DFT results

DFT-PBEsol gives hexagonal gallium selenide (GaSe) (#194) (remark: doubtful) a mean Fermi velocity of 6.800 10⁵ m/s. DFT-PBEsol predicts that HfN (P63/mmc) (remark: doubtful) has a mean Fermi velocity of 5.093 10⁵ m/s. DFT-PBEsol gives trigonal MnCoS₂ (#164) (remark: doubtful) a mean Fermi velocity of 3.024 10⁵ m/s. DFT-PBE predicts that cubic trinickel silicide (Ni₃Si) (#221) has a mean Fermi velocity of 1.633 10⁵ m/s. DFT-PBEsol gives trigonal barium disilicide (remark: doubtful) a mean Fermi velocity of 5.507 10⁵ m/s. DFT-PBEsol predicts that Pt3Cd (Pm-3m) (remark: doubtful) has a mean Fermi velocity of 3.976 10⁵ m/s. DFT-r2SCAN gives Heusler TiCo2Sn (Fm-3m) a mean Fermi velocity of 4.513 10⁵ m/s and a largest spin moment on one atom of 1.204 μB. When it is measured, the ordered moment is 1.03 μB (for Co, Moment per Co). DFT-PBEsol predicts that L11 NiCu (R-3m) has a mean Fermi velocity of 3.516 10⁵ m/s and a largest spin moment on one atom of 0.094 μB. DFT (LDA) gives hexagonal titanium monosulfide (TiS) (#187) a mean Fermi velocity of 2.179 10⁵ m/s. DFT-PBE gives hexagonal niobium phosphide (NbP) (#187) a mean Fermi velocity of 3.083 10⁵ m/s. DFT-PBEsol gives B2 MgRh a mean Fermi velocity of 5.808 10⁵ m/s. PW91 predicts that tetragonal Li₂CaSi (#123) has a mean Fermi velocity of 3.671 10⁵ m/s. DFT-r2SCAN gives trigonal InAlNSb (#156) (remark: doubtful) a mean Fermi velocity of 4.559 10⁵ m/s. DFT-PBE gives AlNbN2 (R-3m) (remark: doubtful) a mean Fermi velocity of 4.609 10⁵ m/s. DFT-PBE predicts that B2 CoAl (Pm-3m) (remark: doubtful) has a mean Fermi velocity of 2.924 10⁵ m/s. DFT-r2SCAN predicts that B2 IrAl has a mean Fermi velocity of 4.224 10⁵ m/s. DFT-PBE predicts that cubic MgZr₃ (#221) (remark: doubtful) has a mean Fermi velocity of 2.263 10⁵ m/s. rVV10 predicts that hexagonal molybdenum monocarbide (MoC) (#194) (remark: doubtful) has a mean Fermi velocity of 3.505 10⁵ m/s. DFT-PBE predicts that hexagonal HfZrN₂ (#187) (remark: doubtful) has a mean Fermi velocity of 5.672 10⁵ m/s. DFT-PBEsol gives orthorhombic Ti₂ZnSi (#47) (remark: doubtful) a mean Fermi velocity of 3.007 10⁵ m/s. DFT-PBE predicts that tetragonal MoCo (#123) has a mean Fermi velocity of 5.463 10⁵ m/s. DFT (LDA) predicts that tetragonal TiAg (#129) (remark: doubtful) has a mean Fermi velocity of 3.746 10⁵ m/s. PBE+D3(BJ) gives rhombohedral AuGaS₂ (#160) (remark: doubtful) a mean Fermi velocity of 3.245 10⁵ m/s. DFT (LDA) predicts that MgW (Cmmm) (remark: doubtful) has a mean Fermi velocity of 4.353 10⁵ m/s. DFT (LDA) gives orthorhombic barium monosilicide (BaSi) (#63) (remark: doubtful) a mean Fermi velocity of 2.859 10⁵ m/s. PBE+SOC predicts that Nb2GeSe (Imm2) has a mean Fermi velocity of 2.775 10⁵ m/s. DFT-r2SCAN gives D022 vanadium trialuminide a mean Fermi velocity of 2.228 10⁵ m/s. DFT-PBE predicts that tetragonal tin antimonide (SnSb) (#123) (remark: doubtful) has a mean Fermi velocity of 11.38 10⁵ m/s. DFT-PBEsol predicts that rock-salt cadmium selenide has a mean Fermi velocity of 4.374 10⁵ m/s. DFT-r2SCAN gives tetragonal Ti₂MnCo (#123) a mean Fermi velocity of 3.885 10⁵ m/s and a largest spin moment on one atom of 1.030 μB. DFT-r2SCAN gives L12 hafnium trialuminide (remark: doubtful) a mean Fermi velocity of 8.011 10⁵ m/s. PBEsol+D3(BJ)-ATM gives rhombohedral TlGaTeS (#160) (remark: doubtful) a mean Fermi velocity of 4.583 10⁵ m/s.